Crystal; Symmetry; observed; Method; Volume [Å³ per atom]
rhombohedral LuInAl2O6; R3, No. 146; -; SevenNet-l3i5 (machine-learned potential); 10.5
rhombohedral In2Ga2AlAs5; R3m, No. 160; -; SevenNet-l3i5 (machine-learned potential); 26.1
triclinic NbMoGe2Si2; P1, No. 1; -; SevenNet-l3i5 (machine-learned potential); 14.9
monoclinic LiInW2O8; P2, No. 3; LiInW2O8 (C2/c): volume = 11.47 Å³/atom (293 K, diffraction); GGA-PBE; 12.0